Simulation summary

PBE+U run on EuPdSb (Pnma, orthorhombic) finished: a = 7.728 Å, b-axis lattice constant = 4.751 Å, c = 8.068 Å; vs observed: a = 7.625 Å (X-ray diffraction, on the paper's own axes)
PBEsol run on In3AlP2Sb2 (R3m, rhombohedral) finished: a = 4.303 Å, c = 42.60 Å, density = 4.935 g/cm^3, average nearest-neighbour interatomic distance = 2.610 Å, smallest first-neighbour distance of antimony = 2.668 Å, longest Sb–neighbour distance in the first coordination sphere = 2.784 Å
r2SCAN run on Ni3B (Pnma), at 6 GPa finished: a = 5.116 Å, b-axis lattice constant = 6.505 Å, c = 4.305 Å, density = 8.665 g/cm^3, average nearest-neighbour interatomic distance = 1.997 Å, smallest first-neighbour distance of nickel = 1.997 Å; vs observed: Ni3B (Pnma): a = 5.227, b = 6.613, c = 4.39 Å (powder XRD, on the paper's own axes); Ni3B (Pnma) at ambient pressure: density = 8.19 g/cm³ (X-ray)
PBE run on CsSb2Se6 (Fd-3m, cubic) finished: a = 13.59 Å, density = 4.499 g/cm^3, average nearest-neighbour interatomic distance = 2.832 Å, smallest first-neighbour distance of selenium = 2.703 Å, longest Se–neighbour distance in the first coordination sphere = 2.703 Å
PBE+U run on CaCdCr2O6 (Pmc21, orthorhombic) finished: a = 7.571 Å, b-axis lattice constant = 5.357 Å, c = 5.388 Å
PBEsol run on InGa2N3 (P3m1, trigonal), +1% equibiaxial strain in (0001) finished: a = 3.326 Å, c = 16.14 Å, density = 6.366 g/cm^3, average nearest-neighbour interatomic distance = 1.987 Å, smallest first-neighbour distance of indium = 2.092 Å, longest In–neighbour distance in the first coordination sphere = 2.177 Å
r2SCAN run on ZrNb5N6 (Cmmm, orthorhombic), at a pressure of 6 GPa finished: a = 4.394 Å, b-axis lattice constant = 13.29 Å, c = 4.423 Å, density = 8.224 g/cm^3, average nearest-neighbour interatomic distance = 2.176 Å, smallest first-neighbour distance of nitrogen = 2.150 Å
PBE+D3(BJ) run on Sn2Pt2S7Se (P3m1, trigonal) finished: a = 3.634 Å, c = 21.37 Å, density = 6.326 g/cm^3, average nearest-neighbour interatomic distance = 2.498 Å